First-principles data

iron pyrite (FeS2) by r2SCANh => electronic permittivity 11.1 [experiment: electronic permittivity 19.8 (298 K)]
rock salt SrO (Fm-3m) by HSE06+D3 => electronic permittivity 3.39 [experiment: electronic permittivity 3.31 (square of refractive index, labelled sodium D line)]
3C-SiC (F-43m) by r2SCAN0 => electronic permittivity 6.06 [experiment: electronic permittivity 6.52]
SrGa2O4 (P21/c), on the r2SCAN+rVV10 structure by r²SCAN => electronic permittivity 3.19
rock-salt LiCl (Fm-3m) by HSEsol => electronic permittivity 2.91 [experiment: electronic permittivity 2.75 (NaCl structure, 290 K)]
Mo2K2O7 (P-1) by GGA-PBE => electronic permittivity 3.13
AlSb by LDA => electronic permittivity 11.7 [experiment: electronic permittivity 10.24]
Cr2CdS4 thiospinel, geometry: r2SCAN-rVV10 by HSE (remark: on the structure from r²SCAN+rVV10) => electronic permittivity 7.32 [experiment: electronic permittivity 7 (normal cubic spinel, single crystal, 300 K, far-infrared reflectivity fit)]
wakefieldite (VYO4), at the r2SCAN geometry by GGA-PBEsol (remark: on the structure from r²SCAN) => electronic permittivity 4.27
clinopyroxene MgCaSi2O6, at the r2SCAN+D4 geometry by r²SCAN => electronic permittivity 2.86
zinc-blende GaP (F-43m) by r2SCAN+D3 => electronic permittivity 9.30 [experiment: electronic permittivity 9.1 (cubic)]
FeTmO3 (Pnma) by HSE06+D3 => electronic permittivity 4.94